ZnSiO3 in Ibam, C2/c symmetry prior to optimization / DFT-PBE / average volume per atom 14 A^3/atom [experimental value: ZnSiO3 (C2/c): volume = 11.05 Å³/atom (diffraction)]
AsGa2AlN4 in P-4m2 / r2SCAN+D4 / average volume per atom 12 A^3/atom
Ba3Si4 in P42/mnm / DFT-PBEsol / average volume per atom 30 A^3/atom
ordered In0.125Ga0.75Al0.125N in Pm, +1% biaxial strain parallel to (010) / PET-OMat-S (machine-learned potential) / average volume per atom 12 A^3/atom
Mo3VS7Se in P3m1, -0.5% biaxial strain parallel to (0001) / rev-vdW-DF2 / average volume per atom 18 A^3/atom
Hf2Ag in I4/mmm / DFT-r2SCAN / average volume per atom 20 A^3/atom
ordered W0.25Mo0.75N in C2/m / DFT-r2SCAN / average volume per atom 10 A^3/atom
BiFeO2S in Pmm2 / rev-vdW-DF2 / average volume per atom 15 A^3/atom